Computed values

Crystal; Space group; System; Method; Average volume per atom [Å^3/atom]; measured
B2 IrAl; Pm-3m; +0.75% uniaxial strain along [001]; hybrid DFT (HSE06); 13.4; -
Ba4CaTe5; R-3m; -; DFT-PBEsol; 39.6; -
SiS2; #194; -; r2SCAN+D4; 18.3; SiS2 (I-42d): volume 21.34 Å³/atom (diffraction)
tetragonal TiBaO3; #99; +1.2% uniaxial strain along [110]; rigid-ion Morse (force field); 12.9; unstrained TiBaO3 (P4mm): volume 12.86 Å³/atom (diffraction)
BTe; #164; -; rev-vdW-DF2; 21.1; -
ordered Zr0.5Ti0.5Se2; #10; -; rVV10; 24.3; volume 23.13 Å³/atom (diffraction)
Nb8Ti3AlMo4; Pm-3m; -; MACE-MPA-0 (machine-learned potential); 16.9; -
NiAs-type VS; #194; -; DFT-PBEsol; 12.8; volume 14.21 Å³/atom (diffraction)